Simulation summary

FeRuRh2 in P4/mmm by r2SCAN => permittivity at 633 nm (ε1) -26, permittivity at 633 nm (ε2) 45
Sr6Au2N3Cl in P-3m1 by r2SCAN => energy above hull 5 meV/atom, cohesive energy 3.83 eV/atom, density 5.79 g/cm³, formation energy with spin-orbit coupling -1.037 eV/atom
BaPd2Si2 in C2/c by r2SCAN => colour CIELAB (L*) 75, colour CIELAB (a*) -2, colour CIELAB (b*) 9, colour CIELAB (C*) 9
Sc3Zr2Al3 in Immm by r2SCAN => volume 20.4 Å³/atom
SeF in P1 by r2SCAN+rVV10 => mean electron mass 0.48 m_e
Y3GaSi in Cmmm by r2SCAN => electrons per atom (filled shells, Y 4d) 2.0, band centre from the Fermi level (filled shells, Y 4d) -1.65 eV, electrons per atom (filled shells, Ga 4s) 1.1, band centre from the Fermi level (filled shells, Ga 4s) -6.32 eV, electrons per atom (filled shells, Ga 4p) 2.5, band centre from the Fermi level (filled shells, Ga 4p) -1.71 eV
Pt2TlSn in Pmmn by r2SCAN => interband ε2 (3 eV) 10, interband ε2 (5 eV) 7.9
CsHgF6 in C2/m by r2SCAN => electron density of states mass 8.4 m_e, effective density of conduction states at 300 K 6.1e+20 per cm³, distance to the next conduction band of its spin 0.34 eV, hole mass 13 m_e, hole density of states mass 13 m_e, effective density of valence states at 300 K 1.2e+21 per cm³
Sr2AuZn3Sn4 in P-4m2 by r2SCAN => electrons per atom (filled shells, Sn 5p) 3.6, band centre from the Fermi level (filled shells, Sn 5p) -2.76 eV
rhombohedral silver antimony telluride by r2SCAN+rVV10 => bulk modulus 57 GPa; vs expt.: AgSbTe2 (rocksalt (B1), disordered Ag/Sb, Fm-3m): bulk modulus 45 GPa (powder, 300 K, high-pressure X-ray diffraction)
TlSrScBr6 in P-31c by r2SCAN+rVV10 => mean electron mass 3.00 m_e
Rb3TiCl6 in P-1 by r2SCAN+U+rVV10 => hole mass (at 7° from the normal to the bc plane) 8.7 m_e, hole mass (at 4° from [01−1]) 9.1 m_e
spinel ZnCr2S4 in Fd-3m by r2SCAN shifted to the HSE06 gap => refractive index at long wavelengths 2.78, electronic permittivity 7.70, refractive index at 589 nm 3.09, onset of direct absorption at 1 per μm 2.39 eV, calculated onset above band gap 0.71 eV, onset of direct absorption at 10 per μm 2.82 eV
NbFe4Pt5 in P4/mmm by r2SCAN => states at the Fermi level per eV per atom of its element (Nb 4d) 0.77, states at the Fermi level per eV per atom of its element (Fe 3d) 0.83, states at the Fermi level per eV per atom of its element (Pt 5d) 0.24
NaYTe4O10 in P4_2/nbc by r2SCAN => hole mass (in the ab plane) 9.8 m_e, hole mass (along c) 6.8 m_e
KLiInCl3 in P21/m by HSE06 => calculated least direct gap 4.03 eV, calculated band gap with spin-orbit coupling 3.84 eV